Relaxed structures from a DFT study of interstitial Au in Pb2ZrTiO6 (R3m)

They can include metastable forms and reference structures, such as a clean host or a free molecule. Learned potentials proposed many of the starting structures, and made any amorphous part.

A periodic cell (AuO36Pb12Ti6Zr6, charge +5), relaxed in HSE06 with forces of up to 0.37 eV/Å left:
61
Lattice="5.7339 -6.621 -4.7477 -2.867 8.2762 -4.7477 5.7339 6.621 4.7477" pbc="T T T"
O 4.208 2.431 -7.505
Ti 3.039 1.685 -6.258
O 5.853 -1.633 -5.296
O 4.199 5.972 -5.344
O 4.223 0.812 -5.199
O 2.809 3.312 -5.229
O 1.267 5.642 -5.224
O 6.981 5.917 -5.037
Pb 5.898 3.174 -4.919
Pb 0.339 3.625 -4.543
Zr 5.665 -0.045 -3.872
Zr 3.017 5.055 -3.909
O 1.659 -0.714 -2.922
O 7.382 -0.743 -2.926
O 0.182 1.8 -2.857
O 7.202 4.115 -2.881
O -1.166 4.167 -2.946
O 2.708 6.793 -2.878
O 1.525 9.174 -2.886
O 5.82 1.77 -2.837
O 1.498 4.172 -2.798
O 4.57 4.323 -2.846
Pb 6.138 5.998 -2.844
O 8.456 6.668 -2.825
O 4.259 9.128 -2.798
O 7.136 9.123 -2.79
O 4.421 -0.93 -2.628
Pb 8.454 1.495 -2.624
Pb 2.679 1.587 -2.552
Pb 5.459 -3.318 -2.492
Pb 0.1 6.509 -2.498
Au 5.688 8.341 -1.663
Ti 2.772 -1.633 -1.604
Ti 8.499 -1.639 -1.588
Ti 2.682 8.288 -1.617
Ti 5.671 3.221 -1.51
Ti 0.006 3.276 -1.436
O 8.642 0.098 -0.625
O 7.167 2.573 -0.561
O 5.926 5.028 -0.596
O 1.37 7.572 -0.568
O 2.699 10.006 -0.629
O 4.214 12.521 -0.637
O 2.937 0.011 -0.544
O 10.113 2.542 -0.511
O 1.495 2.586 -0.521
O 4.349 2.567 -0.503
O 4.256 7.548 -0.521
O 7.133 7.56 -0.547
Pb 5.484 -0.068 -0.276
Pb 11.191 -0.206 -0.24
Pb 2.727 4.822 -0.178
Pb 8.419 4.949 -0.22
Zr 8.54 1.765 0.669
Zr 3.032 11.529 0.734
Zr 2.749 1.619 0.852
Zr 5.69 6.592 0.875
O 8.636 3.482 1.817
O 2.952 3.442 1.92
Pb 5.523 3.198 2.114
O 4.381 5.748 2.063

A periodic cell (AuO36Pb12Ti6Zr6, charge +4, net moment 1 μB), relaxed in HSE06 with forces of up to 0.14 eV/Å left:
61
Lattice="5.7339 -6.621 -4.7477 -2.867 8.2762 -4.7477 5.7339 6.621 4.7477" pbc="T T T"
O 4.204 2.498 -7.536
Ti 3.057 1.668 -6.298
O 5.875 -1.628 -5.285
O 2.855 3.329 -5.285
O 1.412 5.771 -5.273
O 4.295 0.858 -5.233
O 4.406 5.914 -5.172
O 7.163 5.936 -5.196
Pb 5.879 3.109 -4.907
Pb 0.1 3.821 -4.635
Zr 2.937 4.964 -3.954
Zr 5.66 -0.065 -3.863
Zr 8.685 4.975 -3.94
Pb 5.833 6.032 -3.151
O 1.603 -0.757 -2.876
O 7.332 -0.776 -2.858
O 5.877 1.768 -2.868
O 7.102 4.208 -2.884
O 2.76 6.765 -2.865
O 1.53 9.156 -2.866
O 0.158 1.752 -2.771
O 1.393 4.198 -2.842
O 4.423 4.195 -2.783
O 8.586 6.736 -2.847
O 4.286 9.127 -2.778
O 7.173 9.129 -2.801
O 4.356 -0.874 -2.664
Pb 8.403 1.525 -2.623
Pb 2.639 1.609 -2.564
Pb 5.461 -3.381 -2.539
Pb 0.085 6.502 -2.454
Ti 2.799 -1.607 -1.634
Ti 8.547 -1.631 -1.637
Ti 2.71 8.273 -1.606
Au 5.738 8.336 -1.645
Ti -0.02 3.249 -1.473
Ti 5.645 3.281 -1.487
O 8.695 0.078 -0.59
O 1.551 2.628 -0.555
O 7.241 2.606 -0.625
O 2.723 9.974 -0.579
O 2.931 0.014 -0.542
O 4.387 2.506 -0.488
O 5.867 4.948 -0.489
O 1.409 7.539 -0.543
O 4.284 7.542 -0.518
O 7.182 7.524 -0.525
O 4.394 12.384 -0.538
O 10.188 2.504 -0.422
Pb 8.3 4.965 -0.298
Pb 5.461 -0.128 -0.243
Pb 11.21 -0.132 -0.238
Pb 2.711 4.821 -0.211
Zr 8.528 1.769 0.667
Zr 2.779 1.629 0.83
Zr 5.667 6.599 0.876
O 8.687 3.461 1.844
O 2.974 3.442 1.9
O 4.438 10.757 1.933
O 4.317 5.791 2.021
Pb 5.516 3.209 2.211

A periodic cell (AuO36Pb12Ti6Zr6, charge +3), relaxed in HSE06 with forces of up to 0.11 eV/Å left:
61
Lattice="5.7339 -6.621 -4.7477 -2.867 8.2762 -4.7477 5.7339 6.621 4.7477" pbc="T T T"
O 4.244 2.362 -7.588
Ti 2.892 1.801 -6.237
O 5.783 -1.656 -5.289
O 4.345 0.849 -5.334
O 7.146 5.72 -5.321
O 1.448 5.865 -5.302
O 2.953 3.328 -5.234
O 4.346 5.84 -5.208
Pb 5.635 3.496 -4.779
Pb 2.81 -1.483 -4.75
Zr 5.755 0.071 -4.003
Zr 8.597 4.961 -3.974
Au 4.333 7.469 -4.036
Zr 2.733 4.934 -3.902
O 7.128 4.074 -2.86
O 4.306 9.073 -2.852
O 4.332 -0.855 -2.837
O 7.223 -0.919 -2.848
O 5.813 1.717 -2.769
O 0.14 1.771 -2.84
O 4.404 4.127 -2.82
O 2.936 6.733 -2.805
O 8.636 6.665 -2.837
O 7.275 9.076 -2.821
O 1.529 9.195 -2.755
O 1.425 4.128 -2.719
Pb 2.511 1.692 -2.58
Pb -0.274 6.655 -2.582
Pb 5.592 -2.997 -2.511
Pb 8.37 1.82 -2.484
Pb 6.242 6.471 -2.27
Ti 8.695 -1.679 -1.738
Ti 2.741 -1.672 -1.489
Ti -0.085 3.354 -1.539
Ti 5.668 3.39 -1.505
Ti 2.812 8.285 -1.472
Pb 5.193 0.305 -0.837
O 3.027 9.944 -0.578
O 8.617 -0.039 -0.47
O 2.887 0.051 -0.548
O 4.384 2.546 -0.454
O 7.219 2.542 -0.549
O 10.106 2.451 -0.526
O 1.469 2.566 -0.517
O 5.834 4.982 -0.485
O 1.546 7.457 -0.503
O 7.297 7.472 -0.46
O 4.386 7.583 -0.49
O 4.355 12.501 -0.448
Pb 2.599 4.817 -0.322
Pb 5.534 9.764 -0.175
Pb 11.359 0.05 -0.038
Zr 8.662 1.822 0.839
Zr 2.796 1.638 0.89
Zr 5.638 6.63 0.895
O 2.912 3.419 1.898
O 8.635 3.461 1.945
O 7.304 5.841 1.911
O 4.4 10.694 1.893
O 4.25 5.801 2.028
Pb 5.54 3.085 2.122

A periodic cell (AuO36Pb12Ti6Zr6, charge +2, net moment 1 μB), relaxed in HSE06 with forces of up to 0.13 eV/Å left:
61
Lattice="5.7339 -6.621 -4.7477 -2.867 8.2762 -4.7477 5.7339 6.621 4.7477" pbc="T T T"
O 4.199 2.486 -7.622
Au 1.375 4.107 -6.392
Ti 2.942 1.531 -6.25
O 4.301 0.808 -5.297
O 4.343 5.807 -5.304
O 7.16 5.805 -5.284
O 5.635 -1.702 -5.241
O 2.893 3.207 -5.203
O 1.376 5.922 -5.189
Pb 2.99 -1.651 -4.796
Pb 5.721 3.417 -4.782
Pb 2.932 8.145 -4.829
Zr 5.706 0.068 -3.87
Zr 2.852 4.951 -3.883
Zr 8.557 5.022 -3.85
Pb 6.309 -3.002 -2.997
O 7.227 -0.864 -2.882
O 5.781 1.783 -2.877
O 7.018 4.172 -2.856
O 7.151 8.945 -2.882
O 4.196 9.036 -2.884
O 4.185 -0.849 -2.849
O 4.318 4.025 -2.85
O 1.345 4.143 -2.771
O 2.888 6.691 -2.848
O 8.65 6.725 -2.828
O 1.508 8.991 -2.821
Pb 8.513 1.617 -2.48
Pb 2.886 1.865 -2.476
Pb 0.11 6.449 -2.491
Pb 5.752 6.695 -2.409
Ti 8.678 -1.667 -1.474
Ti 2.807 -1.521 -1.482
Ti -0.019 3.285 -1.482
Ti 5.724 3.327 -1.494
Ti 2.787 8.267 -1.536
O 8.522 0.006 -0.605
O 4.289 2.464 -0.58
O 7.147 2.495 -0.591
O 1.463 7.377 -0.572
O 7.218 7.359 -0.554
O 4.287 12.423 -0.551
O 2.783 0.022 -0.535
O 1.37 2.496 -0.478
O 10.034 2.453 -0.531
O 5.633 4.947 -0.535
O 4.294 7.449 -0.527
O 2.874 9.892 -0.516
Pb 3.071 5.122 -0.142
Pb 0.097 0.136 -0.028
Pb 5.265 9.681 0.093
Zr 8.514 1.6 0.749
Zr 2.954 1.619 0.889
Zr 5.791 6.587 0.902
O 2.873 3.407 1.889
O 8.495 3.369 1.876
O 7.214 5.677 1.938
O 4.215 5.753 1.883
O 5.733 8.345 1.935
O 4.311 10.693 1.943
Pb 5.882 3.352 2.321

A periodic cell (AuO36Pb12Ti6Zr6, charge +1), relaxed in HSE06 with forces of up to 0.14 eV/Å left:
61
Lattice="5.7339 -6.621 -4.7477 -2.867 8.2762 -4.7477 5.7339 6.621 4.7477" pbc="T T T"
O 4.22 2.198 -7.707
O 5.334 4.711 -7.164
Ti 2.767 1.694 -6.245
O 3.04 3.388 -5.351
O 5.72 -1.653 -5.288
O 4.39 0.95 -5.266
O 1.375 5.88 -5.193
O 1.561 0.976 -5.093
Pb 5.532 3.355 -5.12
O 7.045 5.85 -5.142
O 4.254 5.983 -5.119
Zr 2.805 5.019 -3.988
Zr 5.633 0.035 -3.856
Zr 8.494 4.988 -3.897
O 4.197 9.08 -2.886
O 7.129 -0.992 -2.795
O 4.193 -0.868 -2.772
O 7.173 3.887 -2.844
O 1.468 4.044 -2.772
O 4.423 4.091 -2.827
O 7.234 8.963 -2.795
O 1.453 8.999 -2.746
Pb 5.903 -3.135 -2.634
O 5.82 1.64 -2.643
Pb 8.361 1.668 -2.597
O 8.637 6.549 -2.616
O 2.945 6.626 -2.641
Pb -0.388 6.673 -2.579
Pb 2.653 1.803 -2.489
Pb 5.513 6.702 -2.538
Pb 3.387 11.46 -2.344
Ti 5.771 3.381 -1.674
Ti 2.969 -1.571 -1.514
Ti -0.141 3.282 -1.513
Ti 2.769 8.32 -1.542
Ti 8.536 -1.6 -1.417
O 6.053 5.142 -0.759
Pb 2.313 5.23 -0.77
O 2.752 0.035 -0.567
O 8.47 0.047 -0.55
O 1.385 2.485 -0.47
O 4.329 2.477 -0.463
O 10.059 2.492 -0.484
O 7.171 2.557 -0.463
O 4.426 7.572 -0.533
O 2.989 9.93 -0.522
O 1.566 7.48 -0.362
O 4.254 12.539 -0.408
Pb 0.131 -0.043 -0.218
Pb 5.856 0.242 -0.192
Pb 8.372 4.985 -0.186
Pb 5.582 9.852 -0.043
Au 4.248 4.12 0.802
Zr 5.709 6.645 0.845
Zr 2.822 1.626 0.881
Zr 8.693 1.667 0.866
O 7.201 5.693 1.875
O 4.394 10.655 1.895
O 8.551 3.336 2.037
O 4.198 5.79 2.013
O 5.815 8.346 1.97

A periodic cell (AuO36Pb12Ti6Zr6, net moment 1 μB), relaxed in HSE06 with forces of up to 0.18 eV/Å left:
61
Lattice="5.7339 -6.621 -4.7477 -2.867 8.2762 -4.7477 5.7339 6.621 4.7477" pbc="T T T"
O 4.173 2.503 -7.562
Pb 3.312 4.761 -7.077
Ti 2.961 1.602 -6.264
O 2.76 3.284 -5.287
O 4.23 0.84 -5.203
O 1.296 5.786 -5.154
O 4.272 5.8 -5.243
O 7.094 5.797 -5.187
Pb 0.265 3.382 -5.058
Pb 5.972 3.266 -4.767
Au 4.598 -2.616 -4.344
Zr 5.741 -0.025 -3.872
Zr 8.727 4.959 -3.89
Zr 2.985 4.944 -3.831
O 7.277 -0.844 -2.878
O 5.767 1.739 -2.852
O 1.389 4.038 -2.939
O 4.251 8.947 -2.884
O 1.514 9.017 -2.863
O 7.201 4.025 -2.82
O 4.42 4.051 -2.806
O 2.756 6.632 -2.751
O 7.131 8.952 -2.821
O 8.599 6.656 -2.74
O 4.232 -0.684 -2.565
Pb 2.879 1.387 -2.558
Pb 0.267 6.615 -2.553
Pb 5.767 6.924 -2.608
Pb 8.521 1.671 -2.474
Ti 0.16 3.197 -1.761
Ti 2.941 -1.671 -1.495
Ti 8.707 -1.628 -1.456
Ti 5.653 3.253 -1.52
Ti 2.893 8.308 -1.471
O 10.058 2.035 -0.722
O 0.456 5.2 -0.729
O 1.442 2.538 -0.551
Pb 8.091 5.192 -0.601
O 7.158 7.404 -0.571
O 2.895 9.988 -0.596
O 8.442 -0.1 -0.456
O 2.676 0.011 -0.513
O 4.34 2.402 -0.54
O 7.161 2.424 -0.546
O 5.764 4.87 -0.501
O 4.264 7.458 -0.529
O 1.42 7.668 -0.486
O 4.194 12.555 -0.518
Pb 0.107 0.01 -0.133
Pb 5.893 -0.002 -0.094
Pb 2.726 4.899 -0.07
Zr 2.957 1.614 0.832
Zr 8.646 1.715 0.836
Zr 5.651 6.589 0.844
O 7.239 5.757 1.821
O 2.78 3.367 1.923
O 5.87 8.323 1.854
O 4.267 5.762 2.047
O 4.417 10.689 1.957
O 8.368 3.256 2.191
Pb 5.936 3.394 2.289

A periodic cell (AuO36Pb12Ti6Zr6, charge -1), relaxed in HSE06 with forces of up to 0.16 eV/Å left:
61
Lattice="5.7339 -6.621 -4.7477 -2.867 8.2762 -4.7477 5.7339 6.621 4.7477" pbc="T T T"
O 4.188 2.504 -7.537
Pb 3.312 4.745 -7.072
Ti 2.953 1.604 -6.266
O 2.755 3.258 -5.255
O 4.208 0.804 -5.209
O 4.28 5.806 -5.212
O 7.099 5.809 -5.19
O 1.312 5.799 -5.147
Pb 0.257 3.325 -4.977
Pb 5.955 3.235 -4.753
Au 4.598 -2.618 -4.345
Zr 5.723 -0.052 -3.878
Zr 8.714 4.961 -3.906
Zr 2.965 4.94 -3.825
O 7.261 -0.845 -2.869
O 5.72 1.731 -2.875
O 1.361 4.062 -2.932
O 1.531 9.039 -2.859
O 4.272 8.976 -2.888
O 7.17 4.03 -2.837
O 4.394 4.056 -2.78
O 2.764 6.65 -2.752
O 7.157 8.969 -2.847
O 8.581 6.657 -2.742
Pb 0.277 6.596 -2.568
Pb 5.753 6.971 -2.638
O 4.221 -0.662 -2.535
Pb 2.888 1.397 -2.534
Pb 8.569 1.613 -2.515
Ti 0.109 3.216 -1.682
Ti 2.95 -1.679 -1.486
Ti 8.7 -1.636 -1.453
Ti 5.655 3.259 -1.517
Ti 2.889 8.313 -1.474
O 10.079 1.866 -0.824
O 0.55 5.263 -0.77
Pb 8.119 5.176 -0.669
O 7.179 2.424 -0.56
O 7.131 7.431 -0.586
O 2.908 10 -0.6
O 2.675 0.016 -0.498
O 4.344 2.39 -0.54
O 1.442 2.536 -0.543
O 5.742 4.846 -0.478
O 4.251 7.458 -0.526
O 1.413 7.712 -0.482
O 4.198 12.555 -0.501
O 8.424 -0.119 -0.435
Pb 0.096 0.003 -0.165
Pb 5.927 0.005 -0.095
Pb 2.746 4.894 -0.081
Zr 2.958 1.607 0.838
Zr 8.7 1.756 0.801
Zr 5.67 6.595 0.854
O 7.227 5.774 1.846
O 5.861 8.355 1.814
O 2.786 3.377 1.917
O 4.382 10.699 1.978
O 4.25 5.801 2.056
O 8.352 3.269 2.214
Pb 5.981 3.365 2.278

A periodic cell (AuO36Pb12Ti6Zr6, charge +4, net moment 1 μB), relaxed in DD-RSH-CAM with forces of up to 0.18 eV/Å left:
61
Lattice="5.7339 -6.621 -4.7477 -2.867 8.2762 -4.7477 5.7339 6.621 4.7477" pbc="T T T"
O 4.209 2.493 -7.536
Ti 3.058 1.673 -6.297
O 5.876 -1.628 -5.292
O 2.866 3.335 -5.299
O 1.418 5.759 -5.288
O 4.303 0.861 -5.249
O 4.419 5.914 -5.169
O 7.17 5.945 -5.205
Pb 5.891 3.083 -4.893
Pb 0.105 3.83 -4.624
Zr 5.655 -0.066 -3.856
Zr 2.948 4.967 -3.944
Zr 8.693 4.98 -3.935
Pb 5.837 6.028 -3.141
O 7.322 -0.784 -2.851
O 5.877 1.77 -2.872
O 1.4 4.191 -2.856
O 7.105 4.216 -2.898
O 8.589 6.742 -2.86
O 2.765 6.773 -2.874
O 1.538 9.153 -2.874
O 0.157 1.754 -2.769
O 4.442 4.204 -2.79
O 4.295 9.128 -2.78
O 7.171 9.135 -2.804
O 4.338 -0.872 -2.681
Pb 8.389 1.506 -2.607
Pb 5.454 -3.389 -2.525
Pb 2.626 1.599 -2.538
Pb 0.092 6.507 -2.425
Au 5.745 8.337 -1.659
Ti 2.803 -1.609 -1.633
Ti 8.551 -1.625 -1.627
Ti 2.723 8.278 -1.608
Ti -0.022 3.248 -1.471
Ti 5.646 3.282 -1.48
O 8.693 0.083 -0.598
O 1.539 2.617 -0.552
O 7.232 2.598 -0.623
O 1.419 7.542 -0.558
O 2.725 9.977 -0.592
O 2.93 0.012 -0.548
O 4.378 2.516 -0.502
O 5.873 4.948 -0.495
O 7.184 7.533 -0.537
O 4.297 7.552 -0.53
O 4.401 12.376 -0.546
O 10.169 2.514 -0.446
Pb 8.281 4.962 -0.268
Pb 5.446 -0.131 -0.215
Pb 11.198 -0.137 -0.214
Pb 2.701 4.807 -0.18
Zr 8.531 1.777 0.667
Zr 2.779 1.628 0.842
Zr 5.664 6.604 0.883
O 8.679 3.465 1.837
O 2.964 3.448 1.9
O 7.327 5.854 1.879
O 4.456 10.761 1.917
O 4.297 5.797 1.999
Pb 5.502 3.201 2.226

A periodic cell (AuO36Pb12Ti6Zr6, charge +3), relaxed in DD-RSH-CAM with forces of up to 0.16 eV/Å left:
61
Lattice="5.7339 -6.621 -4.7477 -2.867 8.2762 -4.7477 5.7339 6.621 4.7477" pbc="T T T"
O 4.244 2.362 -7.589
Ti 2.898 1.806 -6.231
O 5.787 -1.655 -5.301
O 4.345 0.848 -5.34
O 7.145 5.713 -5.334
O 1.447 5.864 -5.309
O 2.951 3.328 -5.235
O 4.345 5.848 -5.215
Pb 5.631 3.497 -4.756
Pb 2.815 -1.469 -4.726
Zr 5.768 0.077 -4.003
Zr 8.603 4.96 -3.975
Au 4.339 7.469 -4.043
Zr 2.731 4.929 -3.894
O 7.23 -0.927 -2.863
O 7.126 4.08 -2.867
O 8.635 6.668 -2.854
O 4.313 9.068 -2.861
O 4.342 -0.849 -2.843
O 5.822 1.719 -2.773
O 0.133 1.766 -2.842
O 4.409 4.124 -2.828
O 2.945 6.736 -2.814
O 7.284 9.083 -2.83
O 1.533 9.196 -2.763
O 1.422 4.117 -2.728
Pb 2.491 1.692 -2.561
Pb -0.281 6.654 -2.561
Pb 5.585 -2.985 -2.49
Pb 8.37 1.835 -2.464
Pb 6.247 6.475 -2.255
Ti 8.695 -1.68 -1.731
Ti 2.74 -1.674 -1.483
Ti -0.084 3.355 -1.537
Ti 5.673 3.392 -1.503
Ti 2.818 8.277 -1.476
Pb 5.181 0.316 -0.838
O 7.22 2.545 -0.557
O 3.022 9.936 -0.584
O 2.891 0.047 -0.549
O 8.616 -0.044 -0.477
O 4.389 2.54 -0.471
O 10.099 2.465 -0.53
O 1.464 2.564 -0.523
O 5.832 4.985 -0.496
O 1.545 7.453 -0.521
O 7.3 7.476 -0.476
O 4.385 7.584 -0.489
O 4.354 12.493 -0.46
Pb 2.584 4.812 -0.297
Pb 5.52 9.752 -0.154
Pb 11.358 0.053 -0.013
Zr 8.665 1.83 0.845
Zr 2.797 1.639 0.9
Zr 5.628 6.619 0.905
O 2.914 3.419 1.893
O 8.643 3.472 1.94
O 7.309 5.843 1.907
O 4.399 10.689 1.889
O 4.245 5.786 2.018
Pb 5.527 3.075 2.149

A periodic cell (AuO36Pb12Ti6Zr6, charge +2, net moment 1 μB), relaxed in DD-RSH-CAM with forces of up to 0.18 eV/Å left:
61
Lattice="5.7339 -6.621 -4.7477 -2.867 8.2762 -4.7477 5.7339 6.621 4.7477" pbc="T T T"
O 4.214 2.462 -7.627
Au 1.374 4.107 -6.396
Ti 2.944 1.535 -6.238
O 5.641 -1.71 -5.255
O 4.291 0.783 -5.298
O 4.343 5.828 -5.319
O 7.154 5.796 -5.29
O 2.91 3.2 -5.212
O 1.365 5.905 -5.201
Pb 3.001 -1.657 -4.771
Pb 5.717 3.427 -4.76
Pb 2.94 8.125 -4.811
Zr 5.705 0.076 -3.869
Zr 2.846 4.942 -3.884
Zr 8.552 5.031 -3.844
Pb 6.328 -2.982 -2.983
O 4.194 -0.871 -2.857
O 7.228 -0.865 -2.899
O 5.751 1.782 -2.875
O 4.33 4.043 -2.861
O 7.032 4.146 -2.862
O 2.858 6.685 -2.86
O 4.206 9.005 -2.897
O 7.163 8.968 -2.886
O 1.361 4.121 -2.77
O 8.626 6.728 -2.826
O 1.524 9.008 -2.827
Pb 8.511 1.639 -2.456
Pb 0.113 6.444 -2.455
Pb 2.881 1.884 -2.441
Pb 5.757 6.698 -2.383
Ti 8.683 -1.663 -1.477
Ti 2.812 -1.518 -1.475
Ti -0.027 3.284 -1.485
Ti 5.721 3.332 -1.495
Ti 2.788 8.264 -1.541
O 8.541 0.006 -0.621
O 4.274 2.496 -0.585
O 7.13 2.478 -0.6
O 10.011 2.47 -0.552
O 1.455 7.391 -0.58
O 7.207 7.377 -0.564
O 4.279 12.445 -0.561
O 2.805 0.023 -0.534
O 1.344 2.478 -0.485
O 5.644 4.948 -0.54
O 4.284 7.442 -0.537
O 2.898 9.885 -0.535
Pb 3.078 5.124 -0.117
Pb 0.112 0.141 -0.005
Pb 5.254 9.676 0.1
Zr 8.508 1.596 0.748
Zr 2.963 1.619 0.896
Zr 5.802 6.585 0.911
O 2.857 3.405 1.885
O 8.479 3.362 1.869
O 4.227 5.735 1.872
O 7.232 5.697 1.939
O 5.705 8.344 1.926
O 4.319 10.704 1.922
Pb 5.881 3.354 2.348

A periodic cell (AuO36Pb12Ti6Zr6, charge +1), relaxed in DD-RSH-CAM with forces of up to 0.13 eV/Å left:
61
Lattice="5.7339 -6.621 -4.7477 -2.867 8.2762 -4.7477 5.7339 6.621 4.7477" pbc="T T T"
O 4.262 2.216 -7.661
O 5.357 4.713 -7.228
Ti 2.784 1.699 -6.206
O 5.737 -1.695 -5.28
O 4.328 0.86 -5.295
O 3.028 3.323 -5.284
O 1.37 5.844 -5.222
O 7.039 5.781 -5.173
O 4.269 5.88 -5.182
Pb 5.529 3.474 -5.126
Zr 2.799 5.052 -3.992
Zr 8.502 4.974 -3.881
Zr 5.63 0.071 -3.835
O 4.234 9.097 -2.87
O 7.119 -0.976 -2.8
O 4.192 -0.871 -2.79
O 7.198 3.912 -2.812
O 1.474 4.055 -2.76
O 4.443 4.135 -2.82
O 1.498 9.021 -2.792
O 7.282 9.009 -2.812
O 5.778 1.695 -2.724
O 2.946 6.623 -2.673
O 8.638 6.615 -2.748
Pb 5.93 -3.049 -2.592
Pb 8.377 1.742 -2.46
Pb 2.612 1.782 -2.481
Pb -0.379 6.685 -2.546
Pb 5.536 6.69 -2.471
Pb 3.362 11.433 -2.314
Ti 5.721 3.39 -1.7
Ti 2.947 -1.571 -1.488
Ti -0.131 3.295 -1.496
Ti 2.778 8.3 -1.519
Ti 8.577 -1.581 -1.416
Pb 2.311 5.239 -0.754
O 6.029 5.098 -0.728
O 2.761 -0.001 -0.555
O 4.374 7.525 -0.555
O 8.522 -0.016 -0.502
O 1.368 2.45 -0.503
O 7.153 2.423 -0.513
O 4.339 2.455 -0.518
O 10.025 2.469 -0.546
O 1.518 7.449 -0.453
O 2.988 9.905 -0.528
O 4.288 12.478 -0.47
O 7.256 7.551 -0.411
Pb 0.09 -0.038 -0.059
Pb 5.861 0.335 -0.124
Pb 8.386 5.052 -0.083
Pb 5.601 9.89 0.007
Au 4.264 4.103 0.785
Zr 2.829 1.615 0.874
Zr 8.71 1.676 0.893
Zr 5.673 6.65 0.865
O 7.209 5.749 1.856
O 5.802 8.374 1.909
O 4.408 10.691 1.89
O 8.517 3.375 1.964
O 4.2 5.777 2.039

A periodic cell (AuO36Pb12Ti6Zr6, net moment 1 μB), relaxed in DD-RSH-CAM with forces of up to 0.13 eV/Å left:
61
Lattice="5.7339 -6.621 -4.7477 -2.867 8.2762 -4.7477 5.7339 6.621 4.7477" pbc="T T T"
O 4.165 2.504 -7.572
Pb 3.329 4.744 -7.056
Ti 2.967 1.597 -6.266
O 2.761 3.274 -5.288
O 4.239 0.838 -5.223
O 1.295 5.775 -5.18
O 4.279 5.786 -5.244
O 7.106 5.803 -5.212
Pb 0.286 3.403 -5.04
Pb 5.984 3.269 -4.747
Au 4.607 -2.624 -4.333
Zr 5.734 -0.013 -3.86
Zr 8.733 4.962 -3.875
Zr 2.995 4.94 -3.821
O 7.26 -0.853 -2.883
O 5.762 1.75 -2.858
O 1.385 4.047 -2.941
O 1.519 9.026 -2.867
O 4.245 8.95 -2.893
O 7.2 4.027 -2.831
O 4.425 4.056 -2.797
O 2.764 6.64 -2.774
O 7.124 8.951 -2.827
O 8.603 6.665 -2.749
O 4.21 -0.681 -2.584
Pb 5.77 6.938 -2.587
Pb 2.876 1.371 -2.53
Pb 0.283 6.617 -2.518
Pb 8.527 1.666 -2.446
Ti 0.158 3.192 -1.772
Ti 2.94 -1.677 -1.494
Ti 8.704 -1.633 -1.455
Ti 5.651 3.254 -1.514
Ti 2.894 8.317 -1.471
O 10.046 2.03 -0.723
O 0.457 5.207 -0.72
O 7.161 2.42 -0.559
O 1.435 2.53 -0.571
Pb 8.084 5.192 -0.57
O 7.169 7.388 -0.581
O 4.278 7.465 -0.557
O 2.895 9.985 -0.596
O 8.437 -0.104 -0.472
O 2.688 0.006 -0.517
O 4.34 2.404 -0.541
O 5.781 4.869 -0.503
O 1.43 7.661 -0.501
O 4.205 12.539 -0.524
Pb 0.107 0.017 -0.11
Pb 5.897 -0.01 -0.071
Pb 2.702 4.897 -0.05
Zr 2.963 1.609 0.832
Zr 8.638 1.71 0.838
Zr 5.629 6.596 0.854
O 7.217 5.766 1.815
O 5.853 8.333 1.843
O 2.764 3.366 1.907
O 4.241 5.764 2.033
O 4.422 10.694 1.956
O 8.366 3.27 2.167
Pb 5.942 3.4 2.313

A periodic cell (AuO36Pb12Ti6Zr6, charge -1), relaxed in DD-RSH-CAM with forces of up to 0.13 eV/Å left:
61
Lattice="5.7339 -6.621 -4.7477 -2.867 8.2762 -4.7477 5.7339 6.621 4.7477" pbc="T T T"
O 4.178 2.506 -7.548
Pb 3.33 4.73 -7.051
Ti 2.958 1.6 -6.266
O 2.755 3.25 -5.256
O 4.216 0.806 -5.226
O 1.312 5.793 -5.166
O 4.287 5.799 -5.21
O 7.109 5.82 -5.209
Pb 0.279 3.332 -4.957
Pb 5.967 3.235 -4.734
Au 4.601 -2.627 -4.342
Zr 5.714 -0.043 -3.867
Zr 8.719 4.965 -3.893
Zr 2.977 4.939 -3.818
O 7.244 -0.857 -2.878
O 5.721 1.737 -2.879
O 1.36 4.069 -2.934
O 1.535 9.045 -2.862
O 4.268 8.978 -2.898
O 7.147 8.966 -2.856
O 7.169 4.032 -2.845
O 4.399 4.055 -2.778
O 2.77 6.656 -2.769
O 8.584 6.662 -2.744
O 4.2 -0.666 -2.555
Pb 5.757 6.982 -2.612
Pb 2.888 1.375 -2.512
Pb 8.573 1.603 -2.484
Pb 0.295 6.599 -2.536
Ti 0.111 3.207 -1.699
Ti 2.95 -1.686 -1.481
Ti 8.698 -1.642 -1.452
Ti 5.651 3.261 -1.511
Ti 2.889 8.324 -1.474
O 10.074 1.864 -0.819
O 0.543 5.266 -0.759
Pb 8.108 5.178 -0.658
O 7.178 2.426 -0.569
O 1.434 2.528 -0.563
O 7.14 7.426 -0.592
O 4.266 7.471 -0.554
O 2.908 10 -0.601
O 8.416 -0.117 -0.46
O 2.689 0.013 -0.502
O 4.342 2.392 -0.542
O 5.753 4.844 -0.483
O 1.424 7.707 -0.496
O 4.207 12.542 -0.503
Pb 0.097 0.012 -0.143
Pb 5.935 -0.001 -0.076
Pb 2.721 4.892 -0.061
Zr 2.964 1.602 0.841
Zr 8.691 1.756 0.803
Zr 5.652 6.596 0.859
O 7.203 5.783 1.845
O 5.842 8.361 1.803
O 2.773 3.376 1.905
O 4.225 5.804 2.041
O 4.387 10.701 1.976
O 8.35 3.282 2.197
Pb 5.994 3.376 2.298
